Calculated properties

According to EAM (force field), NiPdCo [P3m1] (remark: without LO-TO splitting) has a maximum zone-center phonon frequency (no LO-TO splitting) of 263 1/cm.
At the PBEsol level, 2H-Ge (+2.4% isotropic strain within the (0001) plane) (remark: without LO-TO splitting) shows a maximum zone-center phonon frequency (no LO-TO splitting) of 285 1/cm. When unstrained Ge (4-layer polytype, P63/mmc) is measured, the highest zone-centre phonon is 299 cm⁻¹ (powder, Raman).
According to PBEsol, Ru2CeSi2 [I4/mmm] (ε_biax = -1.5% in the (001) plane, all other strains zero) (remark: without LO-TO splitting) has a maximum zone-center phonon frequency (no LO-TO splitting) of 412 1/cm.
At the PBE level, SiO2 [P6322] (at 2 GPa) (remark: without LO-TO splitting) shows a maximum zone-center phonon frequency (no LO-TO splitting) of 1251 1/cm. Experiment gives SiO2 (rutile (stishovite), P42/mnm) at ambient pressure a highest zone-centre phonon of 967 cm⁻¹ (Raman scattering).
According to Tersoff (force field), ordered Ge0.75Si0.25 [R-3m] (ε_biax = +1.5% in the (0001) plane, all other strains zero) (remark: without LO-TO splitting) has a maximum zone-center phonon frequency (no LO-TO splitting) of 486 1/cm.
According to PBE, MoCaPb2O6 [Fm-3m] (remark: without LO-TO splitting) has a maximum zone-center phonon frequency (no LO-TO splitting) of 806 1/cm.
According to PBE+D4, c-BN (-2% isotropic strain within the (001) plane) (remark: without LO-TO splitting) has a maximum zone-center phonon frequency (no LO-TO splitting) of 1090 1/cm. Experiment gives unstrained BN (zinc blende (cubic), F-43m) a highest zone-centre phonon of 1056 cm⁻¹ (Raman scattering).
At the PBEsol level, AlGaB2N4 [R3m] (remark: without LO-TO splitting) shows a maximum zone-center phonon frequency (no LO-TO splitting) of 1170 1/cm.
At the PET-OMat-S (machine-learned potential) level, TaHf2Y [Pmm2] (remark: without LO-TO splitting) shows a maximum zone-center phonon frequency (no LO-TO splitting) of 137 1/cm.
At the MACE-MPA-0 (machine-learned potential) level, SnSi3C2Ge2 [Pmm2] (remark: doubtful: it relaxed to a cell whose proportions differ from the given one's by over 8%; without LO-TO splitting) shows a maximum zone-center phonon frequency (no LO-TO splitting) of 581 1/cm.
According to revPBE, AgIn [C2/m] (remark: without LO-TO splitting) has a maximum zone-center phonon frequency (no LO-TO splitting) of 147 1/cm.
At the PBE level, cubic LaAlO3 [Pm-3m] (+2% uniaxial strain along [110]) (remark: without LO-TO splitting) shows a maximum zone-center phonon frequency (no LO-TO splitting) of 656 1/cm.
At the PBE level, SnCdF6 [R-3] (ε_biax = +4.5% in the (0001) plane, all other strains zero) (remark: without LO-TO splitting) shows a maximum zone-center phonon frequency (no LO-TO splitting) of 573 1/cm.
According to PBEsol, HgTe [P3221] (at 0.5 GPa) (remark: without LO-TO splitting) has a maximum zone-center phonon frequency (no LO-TO splitting) of 166 1/cm. Experiment gives HgTe (zinc blende, F-43m) a highest zone-centre phonon of 116 cm⁻¹ (film, 1.5 K, resonant Raman scattering).
At the rSCAN level, a two-dimensional structure of WS2 (remark: without LO-TO splitting) shows a maximum zone-center phonon frequency (no LO-TO splitting) of 439 1/cm.
According to PET-MAD-S 1.6+D3(BJ) (machine-learned potential), AsAl2BN4 [Cm] (remark: without LO-TO splitting) has a maximum zone-center phonon frequency (no LO-TO splitting) of 957 1/cm.